Benchmark for Rb2Cd5As4 (Cmcm)

Volume. Measurements give 26.81 Å³/atom (200 K, diffraction). Calculations give 26.68 Å³/atom with r2SCAN+rVV10 and 27.29 Å³/atom with r2SCAN.